Computed values

HISS predicts that C2NTi3 [I4/mmm, no. 139] (remark: without LO-TO splitting) has a highest phonon wavenumber at q = 0 (without LO–TO splitting) of 719 1/cm.
DD-r2SCANH predicts that HgMg3Te6Zn2 [P3m1, no. 156] has a calculated minimum direct band gap of 1.894 eV.
DFT-LDA predicts that Ag2CuPt3 [P-3m1, no. 164] (remark: doubtful: it includes the strain energy of another functional's geometry) has a formation energy from the elements of -0.06 eV atom⁻¹.
GAM gives IrTi [Cmmm, no. 65] (+0.75% biaxial strain in the (001) plane) (remark: without LO-TO splitting) a highest phonon wavenumber at q = 0 (without LO–TO splitting) of 301 1/cm.
PET-OMat-S (machine-learned potential) gives AlCoPtZr [F-43m, no. 216] (remark: not the ground state; without LO-TO splitting) a highest phonon wavenumber at q = 0 (without LO–TO splitting) of 250 1/cm.
DFT (PBEsol) gives GaN4Sc2Y [Pmmm, no. 47] a harmonic average of the effective mass of holes over crystal directions of 0.354 m_0, an arithmetic mean of the Voigt and Reuss shear moduli of 116.0 GPa, a Hill-averaged Young's modulus of 291.3 GPa, a ν_VRH of 0.255 and a longitudinal acoustic velocity (polycrystalline average) of 8.038 km/s.
HSE06 hybrid DFT predicts that chalcopyrite copper gallium telluride (+1.5% uniaxial strain along [110]) has a cell volume per atom of 27.8 Å^3/atom.
r2SCAN meta-GGA predicts that Pd2SSeTe2 [Pm, no. 6] has a formation energy from the elements of -0.30 eV atom⁻¹.
r2SCAN meta-GGA predicts that silicon carbide [Pnnm, no. 58] has a cell volume per atom of 10.9 Å^3/atom. Experimentally, SiC (24-layer polytype, R3m) has a volume of 10.37 Å³/atom (diffraction).
r2SCAN meta-GGA gives C3Ge2Sn5 [I-4m2, no. 119] a bulk modulus B_0 of 90 GPa.
DFT (PBEsol) gives Ba2F8Sn [C2/m, no. 12] a cell volume per atom of 18.1 Å^3/atom.
HSE06 hybrid DFT predicts that CdHgS2 [I-42d, no. 122] (+1.5% biaxial strain in the (100) plane, other dimensions held) (remark: without LO-TO splitting) has a highest phonon wavenumber at q = 0 (without LO–TO splitting) of 273 1/cm.